Computed values

CaBrCl (P2/m, no. 10) (+2.4% biaxial strain in the (001) plane, other dimensions held) was studied in DFT-PBE, where its hole mass (harmonic mean over directions) equals 2.221 m_e.

LiSbTe₂ (R3̄m, no. 166) was studied in DFT-r2SCAN, where its hole mass (harmonic mean over directions) equals 0.549 m_e.

Within GFN1-xTB (tight binding), 2H-WSe₂ (P6₃/mmc, no. 194) (+1.5% shear strain between [1-100] and [0001]) is found to have a hole mass (harmonic mean over directions) of 0.771 m_e, an energy relative to the unstrained cell of 0.226 meV/atom and a shear stress of 0.247 GPa. In the lab, WSe2 (monolayer, P63/mmc) shows a hole mass of 0.45 m_e (monolayer, temperature dependence of Shubnikov-de Haas oscillation amplitude).

Cd₃SSe₂ (R3, no. 146) was studied in PBE+D3(BJ), where its hole mass (harmonic mean over directions) equals 0.222 m_e.